{"formula": "InS", "sg": "C2/m, No. 12", "case": "(001) biaxial strain, ε = -1%", "xc": "PBE+D3(BJ)", "calculated smallest direct gap [eV]": 1.537, "experiment": "unstrained InS (Pnnm): smallest direct gap = 2.45 eV (single crystal, 290 K, electroreflectance)"}
{"formula": "F6SiTl2", "sg": "Fm-3m, No. 225", "case": "-3% biaxial strain in (111), no Poisson relaxation", "xc": "HSE06@PBE", "calculated smallest direct gap [eV]": 5.890}
{"formula": "beta-quartz O2Si", "case": "uniaxial [0001] strain of +0.5%", "xc": "PBE0@PBE", "calculated smallest direct gap [eV]": 8.306, "experiment": "unstrained O2Si (P42/mnm): optical gap = 8.75 eV (single crystal, 290 K, optical absorption threshold)"}
{"formula": "Be10CdO12Zn", "sg": "P1, No. 1", "case": "(010) biaxial strain, ε = +3%", "xc": "HSE06@PBE", "calculated smallest direct gap [eV]": 4.701}
{"formula": "ordered Ge0.1Si0.9", "sg": "I-4m2, No. 119", "xc": "HSEsol", "calculated smallest direct gap [eV]": 1.037}
{"formula": "GeN2Zn", "sg": "R3m, No. 160", "xc": "PBEsol0", "calculated smallest direct gap [eV]": 1.282, "experiment": "GeN2Zn (Pna21): band gap = 3.2 eV"}
{"formula": "fluorite-type BaCl2", "xc": "GW (G0W0 from PBE)", "calculated smallest direct gap [eV]": 7.845}
{"formula": "In3AlP2Sb2", "sg": "Amm2", "xc": "DFT-PBEsol", "remark": "doubtful: the gap is so narrow that the bands may be crossed or inverted", "calculated smallest direct gap [eV]": 0.090}
{"formula": "SnSiO4", "sg": "P2", "case": "+2.4% biaxial strain in the (100) plane", "xc": "HSE06@PBE", "calculated smallest direct gap [eV]": 3.974}
{"formula": "AlIn5N6", "sg": "Cm, No. 8", "case": "P = 7.5 GPa", "xc": "DFT-PBEsol", "calculated smallest direct gap [eV]": 0.289}
{"formula": "In4Al2P5Sb", "sg": "Pm", "xc": "DFT-PBE", "calculated smallest direct gap [eV]": 0.323}
{"formula": "CuAu-ordered In0.5Ga0.5P", "case": "(001) biaxial strain, ε = -2%", "xc": "GLLB-SC", "calculated smallest direct gap [eV]": 1.654, "experiment": "unstrained In0.5Ga0.5P (alloy, F-43m): band gap = 1.9 eV (298 K, direct, random alloy (disordered Ga/In))"}
{"formula": "Ga5InN6", "sg": "Cm, No. 8", "case": "uniaxial [001] strain of +2%", "xc": "WC", "calculated smallest direct gap [eV]": 1.063}
{"formula": "ordered GaP0.5As0.5", "sg": "P3m1, No. 156", "case": "(10-10) biaxial strain, ε = -3%", "xc": "HSE06@PBE", "calculated smallest direct gap [eV]": 1.262, "experiment": "GaP0.5As0.5 (alloy, F-43m): smallest direct gap = 2.04 eV (polycrystal, 1e+17 carriers per cm³, 300 K, electroreflectance)"}
{"formula": "ordered AlP0.4As0.6", "sg": "I-4m2, No. 119", "case": "uniaxial [100] strain of -2%", "xc": "DFT-HSE06", "calculated smallest direct gap [eV]": 2.174}
{"formula": "SrTiO3", "sg": "P4mm", "case": "at 5 GPa", "xc": "GW (G0W0 from LDA)", "calculated smallest direct gap [eV]": 3.821, "experiment": "SrTiO3 (cubic perovskite) at ambient pressure: smallest direct gap = 3.75 eV (298 K, Gamma-Gamma)"}
{"formula": "wurtzite SeZn", "xc": "HSE06@PBE", "calculated smallest direct gap [eV]": 2.147, "experiment": "band gap = 2.8 eV (wurtzite, 0 K, direct)"}
{"formula": "tetragonal ClLaO", "sg": "P4/nmm, No. 129", "xc": "GW (G0W0 from PBE)", "calculated smallest direct gap [eV]": 6.589}
{"formula": "I2Sn", "case": "ultrathin sheet, using the GeI2 cell parameters", "xc": "WC", "calculated smallest direct gap [eV]": 2.545}
{"formula": "alpha-Ga2O3", "xc": "revPBE", "calculated smallest direct gap [eV]": 3.146, "experiment": "smallest direct gap = 5.32 eV (corundum)"}
{"formula": "beta-ClCs", "xc": "GW (G0W0 from PBE)", "calculated smallest direct gap [eV]": 7.729, "experiment": "ClCs (ClCs type, Pm-3m): band gap = 8.3 eV (mostly low-temperature values)"}
{"formula": "M'-type O4TaY", "case": "(010) biaxial strain, ε = -1.2%", "xc": "HSE06@PBE", "calculated smallest direct gap [eV]": 6.362, "experiment": "unstrained O4TaY (C2/c): band gap = 5.0 eV (transmittance)"}
{"formula": "SnGeO4", "sg": "P-3m1", "xc": "DFT-HSE06", "calculated smallest direct gap [eV]": 3.826}
{"formula": "MgSiO3", "sg": "R3c", "xc": "HSE06@PBE", "calculated smallest direct gap [eV]": 7.519, "experiment": "MgSiO3 (enstatite, Pbca): band gap = 8.8 eV (300 K, normal-incidence specular reflectance)"}
{"formula": "ordered Ge0.25Si0.75O2", "sg": "Immm, No. 71", "case": "+3% biaxial strain in (010), no Poisson relaxation", "xc": "HSE06@PBE", "calculated smallest direct gap [eV]": 4.847}
{"formula": "ordered AlP0.5As0.5", "sg": "R3m, No. 160", "xc": "HSE06@PBE", "calculated smallest direct gap [eV]": 2.989}
{"formula": "ordered GaP0.25As0.75", "sg": "P3m1, No. 156", "case": "P = 6 GPa", "xc": "GW (G0W0 from PBE)", "calculated smallest direct gap [eV]": 1.446, "experiment": "GaP0.25As0.75 (alloy, F-43m): band gap = 1.72 eV (film, photoluminescence)"}
{"formula": "half-Heusler LiMgP", "sg": "F-43m, No. 216", "case": "uniaxial [110] strain of +1%", "xc": "HSE06@PBE", "calculated smallest direct gap [eV]": 3.286}
{"formula": "GaIn2O6Sc", "sg": "R3, No. 146", "xc": "DFT-PBE", "calculated smallest direct gap [eV]": 2.279}
{"formula": "LiAlO2", "sg": "P41212", "xc": "HSE06@PBE", "calculated smallest direct gap [eV]": 6.441}
{"formula": "AlBCO", "case": "ultrathin sheet", "xc": "DFT-HSE06", "calculated smallest direct gap [eV]": 3.337}
{"formula": "Br4Cl4HfZr", "sg": "P2, No. 3", "case": "uniaxial [100] strain of +3%", "xc": "HSE06@PBE", "calculated smallest direct gap [eV]": 4.354}